Crystal	Symmetry	System	Functional	Remark	Incompressibility [GPa]	expt.
tetragonal ordered Sc0.5Al0.5N	P4/mmm	-	LDA	-	241	-
orthorhombic PdTiGe2 (palladium titanium germanide)	Pmm2	-	MACE-MPA-0 (machine-learned potential)	doubtful: it relaxed to a cell whose proportions differ from the given one's by over 8%	111	-
β′-AgZn	-	-	r²SCAN	-	108	-
rhombohedral ordered ZnS0.8Se0.2	R3m	-	MACE-MPA-0 (machine-learned potential)	-	67	-
GaAl5N6	Pm	-	PET-OMAD-S (machine-learned potential)	-	192	-
Cd3SeTe2	I-4m2	-	Stillinger-Weber (force field)	-	46	-
hexagonal LaPtSb (lanthanum platinum antimonide)	P-6m2	-	PET-MAD-S 1.6 (machine-learned potential)	-	83	-
1T-PtSe2	P-3m1	on the lattice of PtS2	rev-vdW-DF2	-	124	-
trigonal Ru-Ni-Cu compound RuNiCu	P3m1	-	SevenNet-0 (machine-learned potential)	-	163	-
trigonal Ti-Ni-Cu-Al compound Ti2Ni2Cu2Al9	P3m1	-	PBEsol	-	113	-
fcc elemental iron	Fm-3m	-	PBEsol	not the ground state; doubtful	299	bulk modulus = 127 GPa (fcc, zero-pressure term of linear pressure fit, synchrotron X-ray diffraction)
orthorhombic ordered W0.25Mo0.75S2	Pmm2	-	PET-OMAD-S+D3(BJ) (machine-learned potential)	-	82	-
CaMg2Bi2	P-3m1	on the lattice of CaMg2Sb2	r²SCAN	-	49	unstrained CaMg2Bi2 (P-3m1): bulk modulus = 37 GPa (synchrotron XRD in a diamond anvil cell)
rhombohedral ordered AlIn0.5Ga0.5Se3	R3	-	MACE-MPA-0 (machine-learned potential)	-	63	-
Fe5Co2	Fmmm	-	EAM (force field)	-	179	-
rhombohedral Ga4B3Sb7	R3m	-	PET-OMat-S (machine-learned potential)	-	58	-
cubic Pt-Sn compound PtSn	Pm-3m	-	LDA	-	160	-
cubic Ca3TaO4 (calcium tantalum oxide)	Pm-3m	constrained to the Ca3VO4 lattice	PBEsol	doubtful: differences from other cells or methods may come from unequal k-meshes, smearings or other settings	146	-
orthorhombic Fe-Co-Ni compound Fe3CoNi	Fmm2	-	PET-OMat-S (machine-learned potential)	-	170	-
trigonal ordered HfS1.5Se0.5	P3m1	-	PET-OMat-S+D3(BJ) (machine-learned potential)	-	42	-
tetragonal Ag-Co-Ni compound AgCo2Ni	I4/mmm	-	SevenNet-l3i5 (machine-learned potential)	-	181	-
rhombohedral ordered Cd0.5Zn0.5Te	R3m	-	Stillinger-Weber (force field)	-	48	-
monoclinic AuBiSe4 (gold bismuth selenide)	P2/m	-	SevenNet-l3i5 (machine-learned potential)	-	16	-
trigonal CdSiCTe	P3m1	-	MACE-MPA-0 (machine-learned potential)	-	51	-
rhombohedral Ti2Si (titanium silicide)	R-3m	-	rev-vdW-DF2	-	103	-
AlGaNAs	Pm	-	PET-OMat-S (machine-learned potential)	-	74	-
trigonal AlBNP	P3m1	constrained to the AlBNAs lattice	SevenNet-0 (machine-learned potential)	-	97	-
monoclinic ordered GaP0.5As0.25Sb0.25	Cm	-	MACE-MPA-0 (machine-learned potential)	-	63	-
trigonal CaCd2AsBi	P3m1	-	PET-OMAD-S (machine-learned potential)	-	42	-
rhombohedral TiMoCN	R3m	-	SevenNet-0 (machine-learned potential)	-	260	-
orthorhombic Ti2N2O	Cmc21	-	PBEsol	-	104	-
trigonal ordered Hg0.75Zn0.25S0.5Se0.5	P3m1	-	Stillinger-Weber (force field)	-	65	-